Q: What does r2SCAN+D3(BJ) give for orthorhombic CTe<sub>2</sub> (No. 64) (remark: without LO-TO splitting)?
A: The maximum zone-center phonon frequency (no LO-TO splitting) is 1101 cm^-1.

Task: estimate the GGA-PBEsol result for trigonal MnSrSO<sub>6</sub> (No. 149) (remark: without LO-TO splitting).
Answer: maximum zone-center phonon frequency (no LO-TO splitting) 756 cm^-1

Q: What does SevenNet-0+D3(BJ) (machine-learned potential) give for CClN (I4mm) (remark: without LO-TO splitting)?
A: The maximum zone-center phonon frequency (no LO-TO splitting) is 2258 cm^-1.
In experiments on CClN (Pmmn), the highest zone-centre phonon is 2210 cm⁻¹ (polycrystal, 78 K, Raman).

Task: estimate the GGA-PBEsol result for cubic CdAuY<sub>2</sub> (No. 225) (remark: without LO-TO splitting).
Answer: maximum zone-center phonon frequency (no LO-TO splitting) 148 cm^-1

Q: What does GGA-PBEsol give for tetragonal GaIr<sub>4</sub>La<sub>2</sub>Si<sub>3</sub> (No. 115) (remark: without LO-TO splitting)?
A: The maximum zone-center phonon frequency (no LO-TO splitting) is 430 cm^-1.

Q: What does PET-OMat-S (machine-learned potential) give for tetragonal Be<sub>3</sub>Cd<sub>2</sub>Te<sub>5</sub> (No. 119) (remark: without LO-TO splitting)?
A: The maximum zone-center phonon frequency (no LO-TO splitting) is 475 cm^-1.

Q: What does GGA-PBEsol give for tetragonal Pt<sub>4</sub>Fe<sub>3</sub>Si (No. 139) (remark: without LO-TO splitting)?
A: The maximum zone-center phonon frequency (no LO-TO splitting) is 296 cm^-1.

Q: What does GGA-PBEsol give for chalcopyrite MgSiN<sub>2</sub> (remark: without LO-TO splitting)?
A: The maximum zone-center phonon frequency (no LO-TO splitting) is 866 cm^-1.
Experimentally, MgSiN2 (wurtzite-derived orthorhombic, Pna21) has a highest zone-centre phonon of 1026 cm⁻¹ (powder, Raman).